Computed values

Crystal & Space group & Case & lab value & Theory & Remark & Result \\
\hline
Mg$_{3}$Ir$_{2}$RuIn$_{3}$ & No. 189 & - & - & MS-PBEl & - & density of states within about 0.2 eV of the Fermi energy 0.678 states/eV per atom \\
RuLaBa$_{2}$O$_{6}$ & #148 & +0.75% biaxial strain in the (0001) plane & unstrained RuLaBa2O6 (P-1): volume 15.59 Å³/atom (diffraction) & r2SCAN & not the ground state & volume 16 A^3/atom \\
ZrAgAl & No. 107 & - & - & MACE-MPA-0 (machine-learned potential) & - & Hill-averaged shear modulus G$_{H}$ 45.94 GPa; Young's modulus (Voigt–Reuss–Hill average) 120.2 GPa; elastic stiffness constant C$_{11}$ 148.9 GPa; elastic stiffness constant C$_{12}$ 77.48 GPa; elastic stiffness constant C$_{13}$ 88.00 GPa; elastic stiffness constant C$_{33}$ 137.8 GPa \\
Co5Al3 & Im-3m & - & - & WC & - & magnetic moment per atom 0.5 μ_B/atom \\
GaAlNP & No. 26 & pressurized to 6 GPa & - & BLYP+D3(BJ) & - & calculated band gap 0.4 eV \\
RbMgSb & No. 129 & pressurized to 0.5 GPa & - & PBEsol & without LO-TO splitting & top zone-centre optical mode 262 cm^-1 \\
YNiCuZn & No. 160 & - & - & PET-OMat-S (machine-learned potential) & - & volume 17 A^3/atom \\
Sc$_{4}$AsSe$_{3}$ & No. 65 & (001) in-plane biaxial strain of +2% & - & PBEsol & - & lowest ω$_{opt}$(Γ) (< 0 if imaginary) 80.48 cm^-1 \\
Ti2SSeTe2 & P3m1 & - & - & LDA & - & heat of formation -1.0 eV per atom \\
potassium sulphide & No. 62 & - & - & PBEsol & - & lowest ω$_{opt}$(Γ) (< 0 if imaginary) 42.88 cm^-1; mean electronic dielectric constant ε$_{∞}$ 3.510; orientationally averaged refractive index in the long-wavelength limit 1.874 \\
La2CoRh2Ni & C2/m & - & - & r2SCAN & - & cell length a 8.910 Å; b-axis length 5.501 Å; c 5.138 Å; calculated density 9.623 g cm⁻³; mean distance to the closest neighbouring atom 2.722 Å; angle between the a and c axes of the conventional cell 124.5 ° \\
manganese gallium selenide & No. 82 & - & band gap 2.67 eV (defective chalcopyrite, single crystal, 0 K, temperature-dependent optical absorption) & LDA & - & calculated band gap 0.6 eV \\